How well do first-principles methods describe BaHAsO4·H2O (Pbca)?

### Volume
| source | value | notes |
|---|---|---|
| r²SCAN | 12.47 Å³/atom | calculated |
| measured | 12.45 Å³/atom | diffraction |